Calculations on Li2Pt3B (P4332) with DFT-r2SCAN yield a cohesive energy per atom of 5.00 eV atom⁻¹. Calculations on rhombohedral CsGeBr3 (R3m) with optB88-vdW yield a lattice parameter along the a axis of 7.863 Å and a c of 9.835 Å. Measurements on CsGeBr3 (R3m) find a = 7.899, c = 9.998 Å (powder X-ray diffraction). With PET-MAD (a learned potential that was trained on r2SCAN), at its own relaxed structure and not DFT's, we obtain for CsCl-type LaMg an atomic volume of 32 Å3/atom. Experimentally, it has a volume of 31.29 Å³/atom (diffraction). With DFT-PBE, we obtain for cubic GaP (remark: of the electrons alone, at long wavelengths) an optical refractive index of 3.26 and a linear birefringence of 0.000. Experimentally, it has a refractive index of 3.2 (sphalerite). Calculations on B32 AlLi with revPBE yield a lattice parameter along the a axis of 6.407 Å. In the lab, it shows a = 6.37 Å (δ, cubic). Calculations on half-Heusler ZrCoSb (F-43m) with rev-vdW-DF2 yield a ΔH_f of -0.8 eV atom⁻¹. With DFT-PBE, we obtain for C15 Co2Zr (Fd-3m, No. 227) a lattice parameter along the a axis of 6.894 Å. In experiments on Co2Zr (Fd-3m), a = 6.9 Å (C15). Calculations on K2Mo2O7 (P-1, No. 2) (at the r2SCAN+D4 geometry) with DFT-r2SCAN (remark: of the electrons alone, at long wavelengths) yield an optical refractive index of 1.79 and a linear birefringence of 0.223.